DFT results

When AuSn4 (Ccce) is measured, a = 6.547, b = 11.757, c = 6.496 Å (X-ray diffraction, on the paper's own axes). When AuSn4 (η, PtSn4 type, Aea2) is measured, the density is 9.2 g/cm³. At the PBE level, eta-AuSn4 in Ccce shows a unit-cell edge length a of 6.598 Å, a unit-cell parameter b of 11.96 Å, a unit cell dimension c of 6.645 Å, a density of 8.512 g/cm3, a mean distance to the closest neighbouring atom of 2.911 Å and a minimum interatomic distance of 2.911 Å.

At the r2SCAN level, GaB5P3As3 in P3m1 shows a unit-cell edge length a of 3.362 Å and a unit cell dimension c of 17.03 Å.

According to PBE, a Ca atom occupying a Rb lattice site (Ca_{Rb}) in orthorhombic RbBr in Immm (doped at 1 in 16, biaxially strained by +3% in the (110) plane) has a unit-cell edge length a of 4.834 Å, a unit-cell parameter b of 5.112 Å, a unit cell dimension c of 7.229 Å, an average distance from the impurity site to the 6 nearest atoms of 3.003 Å and a relative change in volume per atom of -0.259 %.

At the r2SCAN level, a Hg atom occupying a Ga lattice site (Hg_{Ga}) (site 1 of 4) in rhombohedral ordered In0.25Ga0.5Al0.25As in R3m (1-in-12 replacement) shows a unit-cell edge length a of 4.093 Å, a unit cell dimension c of 80.63 Å, an average distance from the impurity site to the 4 nearest atoms of 2.618 Å and a relative change in volume per atom of 0.748 %.

According to PBE, Sc substituting for Ca (next to 1 Bi, 8 Ca and 4 In) in Ca4InBi in P4mm (1 in 16) has a unit-cell edge length a of 4.836 Å, a unit cell dimension c of 8.541 Å, an average distance from the impurity site to the 13 nearest atoms of 3.742 Å and a relative change in volume per atom of -2.608 %.

According to PBEsol, a Ba atom occupying a La lattice site (Ba_{La}) in monoclinic NaLaScNbO6 in C2/m (1-in-4 replacement) has a unit-cell edge length a of 7.925 Å, a unit-cell parameter b of 8.016 Å, a unit cell dimension c of 8.020 Å, an average distance from the impurity site to the 8 nearest atoms of 2.729 Å and a relative change in volume per atom of 1.132 %.

At the PBEsol level, a P atom occupying a S lattice site (P_{S}) (next to 3 Sn) in rhombohedral ZrSn3S8 in R-3m (1-in-16 replacement) shows a unit-cell edge length a of 7.365 Å, a unit cell dimension c of 17.75 Å, an average distance from the impurity site to the 3 nearest atoms of 2.568 Å and a relative change in volume per atom of 0.529 %.

At the r2SCAN level, a Sb atom occupying a Ge lattice site (Sb_{Ge}) in rhombohedral ordered Si0.875Ge0.125 in R3 (1-in-4 replacement) shows a unit-cell edge length a of 9.504 Å, a unit cell dimension c of 5.784 Å, an average distance from the impurity site to the 4 nearest atoms of 2.608 Å and a relative change in volume per atom of 1.357 %.

At the PBEsol level, orthorhombic SnGeSi in Ima2 shows a unit-cell edge length a of 4.113 Å, a unit-cell parameter b of 5.893 Å, a unit cell dimension c of 12.50 Å, a density of 4.811 g/cm3, a mean distance to the closest neighbouring atom of 2.472 Å and a minimum pair distance r_min (H atoms omitted) of 2.412 Å.

According to r2SCAN, a Ni atom occupying an Al lattice site (Ni_{Al}) in cubic ordered AlAs0.75P0.25 in P-43m (1-in-16 replacement) has a unit-cell edge length a of 5.608 Å, an average distance from the impurity site to the 4 nearest atoms of 2.350 Å and a relative change in volume per atom of -0.858 %.

According to r2SCAN, tetragonal HfZrCN in P4/mmm has a unit-cell edge length a of 3.268 Å and a unit cell dimension c of 4.608 Å.

According to PBEsol, a Ce atom occupying a Si lattice site (Ce_{Si}) (site 1 of 2) in monoclinic GeSi2N4 in P21/m (1-in-8 replacement) has a unit-cell edge length a of 8.063 Å, a unit-cell parameter b of 3.042 Å, a unit cell dimension c of 7.902 Å, an average distance from the impurity site to the 4 nearest atoms of 2.109 Å and a relative change in volume per atom of 6.591 %.